formula & space group & case & method & remark & result & lab value \\
\hline
orthorhombic Fe$_{3}$Co$_{4}$PtPd$_{4}$ & Pmm2, no. 25 & under biaxial strain of -2.25% in the (010) plane & r²SCAN & - & magnetic moment per atom 1.54 Bohr magnetons per atom & - \\
double perovskite Ba2ScNbO6 & Fm-3m & - & PBEsol & without LO-TO splitting & ω$_{max}$(Γ) 785 cm-1 & - \\
cubic NiSi$_{2}$ & Fm$\bar{3}$m, no. 225 & uniaxial strain ∥ [110]: -1% & PET-MAD-S 1.6 (machine-learned potential) & - & strain energy 0.956 meV/atom; σ$_{uniaxial}$ (tensile > 0) -2.344 GPa & - \\
tetragonal Sr$_{3}$HfTi$_{2}$O$_{9}$ & P4/mmm, no. 123 & under biaxial strain of +1.6% in the (110) plane & r²SCAN & - & average volume per atom 12.9 Å³ per atom & - \\
ScBiAl2O6 & R3 & +1.6% uniaxial strain along [0001] & PBEsol & - & direction-averaged hole mass m$_{h}$ (harmonic mean) 1.652 m_0; strain energy 1.701 meV/atom; σ$_{uniaxial}$ (tensile > 0) 3.509 GPa & - \\
GeV2C2Sn & P3m1 & - & MACE-MPA-0 (machine-learned potential) & - & E$_{form}$ 0.33 eV atom⁻¹ & - \\
FeB-type TiSi & Pnma & +2.4% uniaxial strain along [001] & PBE & - & N(E) within ~0.2 eV of E$_{F}$ 0.325 states/eV per atom & - \\
Co2AgPd & P2/m & - & revPBE & - & calculated band gap E$_{g}$ 0.00 eV & - \\
Ge2BiSbTeSe4 & Cm & -1.2% biaxial strain in the (100) plane & PBE & - & longest Ge–X distance (X = first-shell neighbor) 3.035 Å; out-of-plane strain ε$_{⊥}$ for the (100) orientation 0.761 % & - \\
trigonal HfO$_{2}$ & P$\bar{3}$m1, no. 164 & +3.6% shear, axes [11$\bar{2}$0] and [0001] & PBE+D3(BJ) & - & static k value 18.2 & unstrained HfO2 (phase not stated): static permittivity = 21 (approximate value) \\
SrPbZr2O6 & P4/mmm & - & SCAN & doubtful & average electron effective mass 0.84 m_0 & - \\
tetragonal SnPbO$_{2}$ & P4mm, no. 99 & -4.5% (001) biaxial strain, out-of-plane dimension fixed & HSE06 & doubtful: the gap is so narrow that the bands may be crossed or inverted & calculated E$_{g}$ (direct) 2.175 eV & - \\
monoclinic InSc$_{2}$BN$_{4}$ & Cm, no. 8 & under biaxial strain of -1.5% in the (010) plane & r²SCAN & - & direction-averaged hole mass m$_{h}$ (harmonic mean) 1.275 m_0 & - \\
rocksalt ScAs & - & under biaxial strain of +1% in the (001) plane & PBE & - & theoretical density 4.738 g/cm^3; average nearest-neighbor distance 2.735 Å; smallest first-neighbour distance of arsenic 2.735 Å; longest As–X distance (X = first-shell neighbor) 2.771 Å; out-of-plane strain ε$_{⊥}$ for the (001) orientation -0.334 % & - \\
trigonal CuZn$_{5}$O$_{6}$ & P3m1, no. 156 & - & PBEsol & - & E$_{form}$ -1.30 eV atom⁻¹ & - \\
monoclinic TaPt$_{2}$Te$_{6}$ & C2/m, no. 12 & under an applied pressure of 4.5 GPa & LDA & - & average volume per atom 23.8 Å³ per atom & - \\
Ni3Pd & Fm-3m & at 5 GPa & r²SCAN & - & magnetic moment per atom 0.59 Bohr magnetons per atom & Ni0.75Pd0.25 (alloy, Fm-3m) at ambient pressure: saturation moment per atom = 0.59 μB \\
rhombohedral Mg$_{2}$AsI & R3m, no. 160 & uniaxial strain ∥ [11$\bar{2}$0]: +3% & SCAN & - & strain energy 3.561 meV/atom; σ$_{uniaxial}$ (tensile > 0) 1.194 GPa & - \\
tetragonal Sr$_{2}$MnCoO$_{6}$ & P4/mmm, no. 123 & - & MACE-MPA-0 (machine-learned potential) & - & average volume per atom 11.7 Å³ per atom & - \\
Ru5Rh & P-3m1 & -2.4% biaxial strain in the (0001) plane & PET-OMat-S (machine-learned potential) & - & strain energy 32.17 meV/atom; average in-plane normal stress (+ tensile, − compressive) -16.75 GPa & - \\
rocksalt ZrN & - & - & PBEsol & without LO-TO splitting & ω$_{max}$(Γ) 500 cm-1 & - \\
orthorhombic Fe$_{2}$Co$_{2}$PtNi & Amm2, no. 38 & under biaxial strain of +2% in the (001) plane & EAM (force field) & - & strain energy 4.534 meV/atom; average in-plane normal stress (+ tensile, − compressive) 3.166 GPa & - \\
rhombohedral Sn$_{2}$GeSi$_{2}$ & R3m, no. 160 & - & r²SCAN & - & average volume per atom 26.5 Å³ per atom & - \\
orthorhombic SnGe$_{9}$ & Imm2, no. 44 & under biaxial strain of -2% in the (100) plane & PBE & - & N(E) within ~0.2 eV of E$_{F}$ 0.032 states/eV per atom; strain energy 8.404 meV/atom; average in-plane normal stress (+ tensile, − compressive) -2.721 GPa & - \\
La2CrO6 & I-42m & -1% biaxial strain in the (001) plane & PBE & doubtful & direction-averaged hole mass m$_{h}$ (harmonic mean) 2.526 m_0 & - \\
willemite-II Si$_{3}$N$_{4}$ & - & - & LDA & - & calculated band gap E$_{g}$ 3.95 eV & Si3N4 (amorphous): band gap = 5.0 eV (298 K) \\
TaMoSe3Te & P3m1 & - & rSCAN & - & calculated band gap E$_{g}$ 0.00 eV & - \\
spinel MgGa$_{2}$O$_{4}$ & - & under an applied pressure of 6 GPa & PBEsol & - & average volume per atom 10.1 Å³ per atom & - \\
monoclinic ZrTiO$_{4}$ & P2/c, no. 13 & under biaxial strain of +1% in the (010) plane & rigid-ion Morse (force field) & - & strain energy 1.799 meV/atom; average in-plane normal stress (+ tensile, − compressive) 2.262 GPa & - \\
orthorhombic Li$_{3}$AsO$_{4}$ & Pnma, no. 62 & constrained to the Li$_{3}$PO$_{4}$ lattice & mBJ & doubtful & direction-averaged hole mass m$_{h}$ (harmonic mean) 5.804 m_0 & - \\
trigonal Pt$_{3}$S$_{2}$Se$_{4}$ & P3m1, no. 156 & - & PBE+D3(BJ) & - & lattice parameter a 3.709 Å; lattice parameter c 14.26 Å; theoretical density 9.436 g/cm^3; average nearest-neighbor distance 2.477 Å; smallest first-neighbour distance of selenium 2.501 Å; longest Se–X distance (X = first-shell neighbor) 2.512 Å & - \\
CdHgTe2 & P3m1 & at 1 GPa & LDA & - & relative volume change -2.036 % & - \\